DFT results

amorphous HfO2 with 6.7 OH per nm², reaction O-[C4H12NSi]* + HfCl4 → O-HfCl3* + [C4H12NSi]Cl at a full inhibitor layer of bis(dimethylamino)dimethylsilane (bound by SiMe2(NMe2)2 + H* → SiC4H12N* + C2H7N; 1.7 per nm²), less one molecule per cell,, 1.19 nm² cell
functional: optB88-vdW//r2SCAN+rVV10
remark: not checked against measurements; one patch of a glass that a learned potential made; other bonds change too
reaction energy to the adsorbed products, relative to the separated reactants: -0.70 eV
reaction energy to the fully separated products, referenced to the separated reactants: 0.00 eV

H-terminated 4H-SiC(112̄0) (apart from the reaction site), band of the bend of SiH bonded to three C (the highest in wavenumber of 3 such; one mode per cell) at the reacting site after the step SiH4(g) → SiH3* + H* (at two bonded surface atoms (bare Si and bare C)), lateral cell size 1.1 nm²
functional: r2SCAN+rVV10
remark: not checked against measurements; the product may have lower forms
infrared intensity per cell for polarization perpendicular to the surface: 69 km/mol

gas-phase ion-pair formation e⁻ + GeMe2(iPr) → GeMe(iPr)⁺ + CH3⁻ + e⁻
functional: ωB97M-V//ωB97X-D3(BJ)
remark: not checked against measurements
0 K thermochemical limit for the reaction: 9.54 eV

gaseous BH2, name: boron dihydride
functional: PBE0-D3(BJ)//ωB97X-D3(BJ)
remark: not checked against measurements; a ground state's spin is unsure
EA_ad: 0.40 eV
first VDE of the corresponding monoanion: 0.39 eV

the reactant complex of the gas-phase protolysis MoOF4 + HCOOH → MoO(HCOO)F3 + HF, singlet
functional: PBE0-D3(BJ)//ωB97X-D3(BJ)
remark: not checked against measurements
H − H(separated reactants) at 298 K: -71.1 kJ mol⁻¹

SrGa2 (P6/mmm)
functional: GGA-PBEsol
unit cell dimension a: 4.294 Å
c-axis lattice parameter: 4.696 Å
experiment: a = 4.348, c = 4.736 Å (Guinier powder XRD)

non-crystalline SiO₂ with 4.1 surface OH groups per square nanometer, reaction O-H* + SiH2(NEt2)2 → O-SiH2(NEt2)* + HNEt2 (SiH2(NEt2)2 = bis(diethylamino)silane), lateral cell area: 1.45 nm²
functional: r2SCAN+rVV10
remark: not checked against measurements; one patch of a glass that a learned potential made; the reference surface relaxed to a lower form; the slab has a lower form
reaction energy to the adsorbed products, relative to the separated reactants: -1.38 eV
reaction energy to the fully separated products, referenced to the separated reactants: -0.92 eV
desorption energy E_des of the gas-phase product: 0.46 eV

O vacancy with added H near the interface of orthorhombic Hf0.5Zr0.5O2(100) on amorphous SiO2, at a depth of 0.7 Å in orthorhombic Hf₀.₅Zr₀.₅O₂, measured from interface 1
functional: HISS
remark: one site in one model; the passivant doesn't stay bonded at the defect; includes a wider rearrangement of the stack; its depth differs with its charge; not checked against measurements
binding energy (positive if bound) relative to a free H atom (Fermi level at the VBM of orthorhombic Hf0.5Zr0.5O2): 6.87 eV
binding energy (positive if bound) relative to a free H atom (Fermi level at mid-gap of orthorhombic Hf0.5Zr0.5O2): 3.65 eV

tetragonal barium titanate (P4mm), Ni substitutional on Ba
functional: r²SCAN
remark: the perfect host is probably unstable at 0 K
d_NN(Ni–O) at q = +2: 1.79 Å
displacement of Ni from the lattice site in charge state +2: 1.46 Å
d_NN(Ni–O) at q = +1: 1.80 Å
displacement of Ni from the lattice site in charge state +1: 1.45 Å
d_NN(Ni–O) at q = -1: 2.01 Å
displacement of Ni from the lattice site in charge state -1: 1.50 Å

gaseous Co(acac)Cl, acac: acetylacetonate
functional: ωB97X-D3(BJ)
molecular dipole moment: 6.41 D

Pca2_1 Hf₀.₅Zr₀.₅O₂:(Y,Gd) with 6.25% Y and 6.25% Gd on the cation sublattice and 3.12% charge-compensating V_O on the O sublattice, zero pressure, single Hf₁₄Zr₁₄Y₂Gd₂O₆₂ SQS realization, uniform (no nucleation or domain walls) switching via Pbcm with through-plane O displacement past the cations
functional: r2SCAN+rVV10
remark: 4f levels left out
transition-state volume per cation: 33.78 Å3
calculated bandgap (at the transition state): 3.7 eV

polar orthorhombic (Pca21) Hf₀.₅Zr₀.₅O₂ with Lu on 12.5% of the cation sites and compensating vacancies on 3.12% of the O sites, zero pressure, single Hf₁₄Zr₁₄Lu₄O₆₂ SQS realization, uniform (no nucleation or domain walls) switching via Pbcm with through-plane O displacement past the cations
functional: HSE06 on r2SCAN+rVV10 geometries
remark: not checked against measurements
transition-state energy for polarization switching, relative to the initial polar state: 192.5 meV per formula unit

SiCl₂I_ads → SiClI_ads + Cl_ads on silicon-terminated CoSi₂(111)
functional: RPBE//rev-vdW-DF2
forward activation barrier from the adsorbed reactant: 0.32 eV

gas-phase dissociation iPr-fmd → (CH3)2CHNCNCH(CH3)2 + H, parent molecule: the neutral radical of the N,N'-diisopropylformamidinato ligand
functional: r2SCAN-D4//ωB97X-D3(BJ)
remark: not checked against measurements
bond dissociation energy (BDE) at 0 K: 1.49 eV

Ge(100)-(2×1) slab fully Cl-capped at the dimers, one Cl per dimer atom, etch step (*Ge)2(*GeCl)GeCl → the surface without it + GeCl2(g) (GeCl2 leaving, with its neighbour's Cl), lateral cell area of 1.28 nm²
functional: RPBE//r2SCAN+rVV10
remark: r2SCAN+rVV10 missed its lab check on desorption; for the first to leave a perfect terrace
net reaction energy after product desorption: 1.80 eV

bare Ru(0001), dicarbonyl(cyclopentadienyl)(ethyl)ruthenium adsorbed on a full inhibitor layer of butanethiol (bound by BuSH → C4H9S* + ½ H2; 5.7 per nm²), less one molecule per cell,, 1.57 nm² cell, gas at 10 Pa
functional: transition-state theory on rev-vdW-DF2//r2SCAN+rVV10
remark: not checked against measurements; with estimated vibrations
log10 of the equilibrium fractional coverage of the molecular (non-dissociated) precursor state at 250 °C, ignoring its reactions: -9.7